Within B3LYP, PrScO3 (praseodymium scandate) (Pnma) (remark: 4f levels left out) is found to have a calculated band gap of 6.3 eV. Experimentally, it has a band gap of 4.74 eV.

Within DD-r²SCANH with spin-orbit coupling, Tl2CdSnSe4 (I-42m) (based on the r²SCAN-rVV10 crystal structure) is found to have a calculated band gap of 1.2 eV. Measurements on Tl2CdSnSe4 (I-42m) find a band gap of 1.39 eV (optical).

Within HSE06, corrected for spin-orbit coupling, ZrTe3O8 (Ia-3) is found to have a calculated band gap of 5.0 eV.

KAg2SbS4 (I-42m) was studied in HSEsol, where its calculated band gap equals 1.5 eV.

yellow-phase cesium tin iodide (Pnma) was studied in r²SCANh, where its calculated band gap equals 2.8 eV.

Within B3LYP, KB6 (Pm-3m) is found to have a calculated band gap of 0.0 eV.

scheelite-type BaMoO4 (I41/a) (on the r2SCAN structure) was studied in mBJ, where its calculated band gap equals 4.7 eV. Experimentally, BaMoO4 (I41/a) has an optical gap of 4.47 eV (scheelite, powder, ball-milled 30 min at 850 rpm, crystallite size 27 nm, UV-Vis absorption).

Within r²SCAN+D3, Ba3V4O13 (C2/c) is found to have a calculated band gap of 3.4 eV.

Within HSE06+D3, EuWO4 (I41/a) (remark: D3 may have made this false) is found to have a calculated band gap of 2.0 eV.

SbSBr (Pnma) (on the r2SCAN+rVV10 structure) was studied in DD-RSH-CAM with spin-orbit coupling, where its calculated band gap equals 2.5 eV. Measurements on it find a band gap of 2.22 eV.

Within r²SCANh, MgCr2O4 (magnesium chromite) (Cmcm) is found to have a calculated band gap of 3.5 eV. Experimentally, MgCr2O4 (Fd-3m) has a band gap of 3.47 eV (nanostructure, UV-vis absorbance).

Within HSEsol, MoI2 (molybdenum diiodide) (Cmce) is found to have a calculated band gap of 2.6 eV.

Within revPBE, C40 chromium disilicide is found to have a calculated band gap of 0.4 eV. In the lab, CrSi2 (P6222) shows a band gap of 0.35 eV (C40 hexagonal, indirect).

laurite (ruthenium disulfide) (single point on the r2SCAN geometry) was studied in GLLB-SC, where its calculated band gap equals 1.8 eV. Experiment gives it a band gap of 1.3 eV.

CdCl2-type cobalt(II) chloride (R-3m) was studied in HSEsol, where its calculated band gap equals 4.0 eV. In experiments on CoCl2 (R-3m), the optical gap is 3.35 eV (single crystal, charge-transfer absorption edge).

Within HSE06+D3, columbite manganese niobate (remark: D3 may have made this false) is found to have a calculated band gap of 3.7 eV.